MoReS3Se [P3m1, no. 156], Sb substituting for Se (Sb_{Se}), substitution level 1/4 by r2SCAN+D3(BJ)-ATM+SOC (remark: doubtful: it includes the strain energy of another functional's geometry) => substitution energy -0.08 eV
Be2BiI [P3m1, no. 156], (11-20) face, 4.1 Å thick by GGA-PBEsol (remark: doubtful: the cells may differ in a second way, such as a distortion that only some of them made, so their differences needn't come from the stated change) => ionization energy 5.21 eV
NaMnP [P4/nmm, no. 129], (100) face, 5.6 Å thick by LDA => net magnetic moment 0.75 μB/atom
ordered RhSi0.5Ge0.5 [Pmc21, no. 26] by r²SCAN => density of states within about 0.2 eV of the Fermi level 0.346 states/eV per atom
alpha-plumbous oxide [P4/nmm, no. 129], Sn substituting for Pb (Sn_{Pb}), substitution level 1/16 by LDA => calculated widest gap near the Fermi level 1.117 eV, calculated gap between filled and empty levels 1.117 eV; vs measured: undoped PbO (litharge (α, tetragonal), P4/nmm): band gap 1.9 eV
NaHg [Cmcm], (001) surface, 5.3 Å film by PET-OMat-S (machine-learned potential) => surface energy 0.24 J/m2
MnPdGe [P-62m, no. 189] by GGA-PBEsol => lattice constant a 6.996 Å, lattice constant c 3.027 Å, density 9.085 g/cm³, mean distance to the nearest neighbour 2.546 Å, shortest distance between two atoms 2.489 Å; vs measured: a = 6.639, c = 3.577 Å (diffraction)
W5MoN6 [Pmm2, no. 25], neutral missing W atom (v_{W}) (site 3 of 3), supercell size: 24 atoms by LAK (remark: doubtful: the average over energy may be far from the value at the Fermi level itself, and can even change the other way) => density of states within about 0.4 eV of the Fermi level 0.442 states/eV per atom
W2MoGe2Si4 [Fmm2], (100) surface, 4.6 Å film by rev-vdW-DF2 => work function 4.88 eV
Ni3PtO8 [P-3m1, no. 164] by GGA-PBE (remark: doubtful) => mean electron effective mass 1.01 m_e
ScInN2 [Cmmm] by GGA-PBE => formation energy -0.75 eV/atom
ordered Ga0.25Al0.75N [P3m1, no. 156], (11-20) face, 6.3 Å thick by GGA-PBEsol => surface energy 2.26 J/m2
TeSe5 [P1, no. 1], neutral missing Se atom (v_{Se}) (site 5 of 5), in the tellurium-rich limit, using a cell of 30 atoms by GGA-PBEsol => formation energy 1.04 eV
rock-salt stannous selenide [Fm-3m, no. 225], (001) face, 6.0 Å thick by GGA-PBEsol => electron affinity 3.56 eV; vs measured: SnSe (orthorhombic (GeS-type, Pnma)): electron affinity 4.03 eV ((100) face, photoemission plus optical absorption)
trirutile magnesium ditantalate, (001) face, 4.6 Å thick by HSE06@PBE => ionization energy 8.71 eV
potassium hexafluoroplatinate [P-3m1, no. 164] by r²SCAN (remark: doubtful: it includes the strain energy of another functional's geometry) => formation energy -2.37 eV/atom; vs measured: formation enthalpy -2055 kJ/mol (at 298 K, by solution calorimetry)